Calculated properties

## ordered Mg0.5Zn0.5S (Cm)
r2SCAN results
dominant Raman mode frequency: 97 1/cm
integrated intensity of the strongest Raman line as a percentage of the total: 23
absolute Raman efficiency of the dominant peak: 16 ×10⁻⁹ per cm per sr
Raman scattering efficiency dS/dΩ summed over all modes: 68 ×10⁻⁹ per cm per sr
average ion-clamped dielectric constant: 4.52

## CuInSe2 (P-4m2)
r2SCAN+rVV10 results
atomic volume: 24.2 Å³ per atom
observed: CuInSe2 (I-42d): volume = 24.30 Å³/atom (293 K, diffraction)

## GaAl2CrS6 (C2/c)
r2SCAN results
remark: without LO-TO splitting
highest optical phonon frequency at Γ: 478 1/cm

## KAlF4 (potassium aluminum tetrafluoride) (P4/mmm), valence-band holes
r2SCAN with spin–orbit coupling results
remark: The holes are so heavy that they may hop rather than move in bands, which the calculation assumes
Seebeck coefficient at 300 K and a carrier concentration of 1e+18 cm⁻³: 811 μV K⁻¹
Seebeck coefficient at 300 K and a carrier concentration of 1e+19 cm⁻³: 613 μV K⁻¹
Seebeck coefficient at 300 K and a carrier concentration of 1e+20 cm⁻³: 416 μV K⁻¹
Seebeck coefficient at 300 K and a carrier concentration of 1e+21 cm⁻³: 226 μV K⁻¹

## La3SnO6 (Cmc2_1)
r2SCAN with spin–orbit coupling results
remark: The undoped crystal's own electrons and holes change the coefficient by 10 μV/K or more up to 10²⁰ per cm³ at 300 K, up to 10²⁰ at 600 K and up to 10²¹ at 900 K, and the second set's often at heavier doping and lower temperature too. Those values, of which some even have their sign reversed, hang on the gap, and on giving electrons and holes the same relaxation time. r2SCAN can close a real gap. HSE06 gives these bands no gap
ni at 300 K: 8.1e+19 cm⁻³
ni at 600 K: 1.6e+20 cm⁻³
ni at 900 K: 2.4e+20 cm⁻³

## YSbSe3 (P21/m), at 300 K
r2SCAN+rVV10 results
median group velocity vg of the heat carriers in the direction of maximum thermal conductivity: 1.5 km/s
median lifetime of heat-carrying phonons along the direction of highest thermal conductivity: 17 ps

## Rb2Se2 (P-62m)
r2SCAN with spin–orbit coupling results
remark: The undoped crystal's own electrons and holes change the coefficient by 10 μV/K or more up to 10¹⁹ per cm³ at 900 K, and the second set's often at heavier doping and lower temperature too. Those values hang on the gap, and on giving electrons and holes the same relaxation time. r2SCAN usually makes a gap too narrow. HSE06 gives these bands a gap of 1.74 eV
ni at 600 K: 4e+15 cm⁻³
ni at 900 K: 3.2e+17 cm⁻³

## Sr4GeN4 (C2/c)
r2SCAN results
averaged LO-phonon energy ELO: 51 meV